DFT results

## magnesium scandium lutetium oxide MgScLuO4 in I4mm, tetragonal
DFT-PBE results
volume per atom: 12 Å^3/atom

## Li2MgZrO4 in I-4m2, +1.6% uniaxial strain along [001]
DFT-r2SCAN results
lowest zone-center optical phonon frequency (negative if imaginary): -108.7 1/cm
average high-frequency dielectric constant: 3.701
zero-frequency electronic refractive index (directional average): 1.924
birefringence n∥ − n⊥ relative to the optic axis: 0.036

## iridium palladium silicide IrPdSi2 in Pmn2_1, orthorhombic, ε_biax = -1.5% in the (001) plane
PET-MAD-S 1.6 (machine-learned potential) results
E_strain: 6.497 meV per atom
⟨σ∥⟩ (tension positive): -4.925 GPa

## intermetallic NiCu7In4 in P-3m1, trigonal, under 8 GPa
revTPSS results
electronic DOS in a window of about ±0.4 eV centered on the Fermi energy: 0.253 states/eV per atom

## K2SeBr6 in Fm-3m, cubic, ε_biax = +0.75% in the (001) plane
HSE06@PBE results
computed energy band gap: 2.4 eV

## intermetallic CoNi2Sn6 in I4/mmm, tetragonal
PET-OMat-S (machine-learned potential) results
lowest zone-center optical phonon frequency (negative if imaginary): 52.60 1/cm

## calcium ruthenium oxide Ca2RuO4 in Cmce, orthorhombic, under uniaxial strain of -1.5% in the [010] direction
DFT-PBEsol results
unit-cell edge length a: 12.48 angstrom
unit-cell parameter b: 5.157 angstrom
unit-cell parameter c: 5.285 angstrom
calculated density: 4.791 g/cm^3
mean NN distance: 2.053 angstrom
minimum first-shell distance around O: 1.911 angstrom

## tuite (Ca3P2O8)
PBE0@PBE results
computed smallest valence-to-conduction band gap at the same k-point: 8.379 eV

## intermetallic NiRu2Zn in P4/mmm, tetragonal
DFT-PBEsol results
remark: without LO-TO splitting
highest phonon wavenumber at q = 0 (without LO–TO splitting): 267 1/cm

## Mg2Cl3Br in P3m1, trigonal
PBE+D3(BJ) results
remark: without LO-TO splitting
highest phonon wavenumber at q = 0 (without LO–TO splitting): 378 1/cm

## InSb in Immm
DFT (LDA) results
remark: doubtful: it includes the strain energy of another functional's geometry
energy relative to wurtzite: 60.53 meV per atom

## potassium vanadium tantalum oxide K2VTa6O18 in C2/m, monoclinic
PBE+U results
largest local magnetic moment (spin contribution): 0.980 Bohr magnetons

## In2GeSiO7 in Cm, monoclinic, +1.5% [100]/[010] shear strain
SevenNet-l3i5 (machine-learned potential) results
E_strain: 0.408 meV per atom
shear stress: 0.675 GPa

## potassium thallium chromium fluoride KTlCr2F6 in Fm-3m, cubic, ε_biax = +3% in the (001) plane
DFT-r2SCAN results
largest local magnetic moment (spin contribution): 3.578 Bohr magnetons

## magnesium tin oxide MgSn5O6 in Cm, monoclinic
r2SCAN+rVV10 results
remark: doubtful: it includes the strain energy of another functional's geometry
formation energy per atom: -1.7 eV atom⁻¹

## AlBN2 in P-4m2, tetragonal, ε_biax = -1% in the (100) plane
DFT-PBE results
unit-cell parameter c: 4.100 angstrom
calculated density: 3.389 g/cm^3
mean NN distance: 1.691 angstrom
minimum first-shell distance around N: 1.637 angstrom
longest N bond length in the first coordination shell: 1.843 angstrom
strain component in the direction normal to (100): 0.398 %

## lead tin titanium oxide PbSnTi2O6 in P4/mmm, tetragonal
DFT-PBEsol results
formation energy per atom: -2.3 eV atom⁻¹

## zinc-blende ZnS, -3.6% (001) biaxial strain, out-of-plane dimension fixed
Stillinger-Weber (force field) results
remark: without LO-TO splitting
highest phonon wavenumber at q = 0 (without LO–TO splitting): 505 1/cm
experimental value: unstrained ZnS (F-43m): highest zone-centre phonon = 278 cm⁻¹ (at 16 K, by Raman scattering)

## niobium tungsten sulfide NbWS4, 2D form, +1.5% equibiaxial in-plane strain
DFT-PBE results
electronic DOS in a window of about ±0.2 eV centered on the Fermi energy: 0.426 states/eV per atom
E_strain: 6.462 meV per atom
mean in-plane stress (σxx + σyy)/2 (negative in compression): 2.193 N/m

## manganese zinc telluride MnZn2Te3 in Cm, monoclinic, under uniaxial strain of -1.6% in the [100] direction
DFT-PBE results
net magnetization: 0.0 μ_B/atom

## magnesium lead selenide Mg2Pb3Se5 in I4/mmm, tetragonal, uniaxially strained by +1.6% along [100], zero transverse strain
HSE03 results
computed smallest valence-to-conduction band gap at the same k-point: 1.070 eV

## beta-Zr in Im-3m
LDA (VWN) results
electronic DOS in a window of about ±0.2 eV centered on the Fermi energy: 1.837 states/eV per atom
average Fermi velocity: 4.028 10⁵ m/s

## In4Ga4SSe7 in Pm, monoclinic, uniaxially strained by +2.4% along [010], zero transverse strain
r2SCAN+D3(BJ) results
orientationally averaged effective hole mass (harmonic average): 0.259 m₀
E_strain: 3.653 meV per atom
uniaxial stress (+ tensile, − compressive): 1.887 GPa

## Ag6InSn in P4/mmm
DFT-PBE results
volume per atom: 19 Å^3/atom